In7Zr2Se6Cl9 (space group P-6) by HSE06+D3 → theoretical band gap 2.34 eV
Rb<sub>2</sub>(NO<sub>2</sub>)Cl (space group Pmn2<sub>1</sub>, no. 31) by HSE06+D3 → formation energy -1.39 eV/atom
ThRhBi (space group Pnma) by r²SCAN+rVV10 → formation energy -0.82 eV/atom
K<sub>3</sub>BAs<sub>2</sub> (space group C2/c, no. 15) by r²SCAN+rVV10 → theoretical band gap 1.82 eV
Cs<sub>2</sub>SiP<sub>2</sub> (space group Ibam, no. 72), start: r²SCAN by GW (G0W0 from r²SCAN) → theoretical band gap 2.57 eV
Ti<sub>6</sub>Si<sub>2</sub>B (space group P-62m, no. 189) by r²SCAN+rVV10 → volume 14.5 Å³/atom; vs observed: volume 14.86 Å³/atom (diffraction)
KIrB (space group P4/nmm, no. 129), wavelength: 633, thickness: 10 by PBEsol → redness a* less yellowness b* -3
Sr<sub>2</sub>NI (space group R-3m, no. 166) by r²SCAN+rVV10 → holes' distance to the next band at their edge 0.04 eV, electrons' least distance to the next band, among the states near their edge 1.23 eV, holes' least distance to the next band, among the states near their edge 0.00 eV, distance from the electrons' edge to the other spin's 0.00 eV, distance from the holes' edge to the other spin's 0.00 eV